- perovskite potassium zinc fluoride, 15 GPa: r²SCAN cell volume per atom 11.6 Å³ per atom [lab value: KZnF3 (Pm-3m) at ambient pressure: volume = 13.29 Å³/atom (diffraction)]
- monoclinic Sr2NiI6 (C2/m): PBEsol+DMFT largest paramagnetic-state d-shell local moment at long times 1.901 μ_B, largest instantaneous d-shell magnetic moment 1.931 μ_B
- TiRh2Al3 (P4/mmm), -0.75% biaxial strain in the (001) plane: r²SCAN+rVV10 cell volume per atom 14.0 Å³ per atom
- tetragonal NbTi2Ru3 (P4/mmm): HSE computed electronic band gap 0.00 eV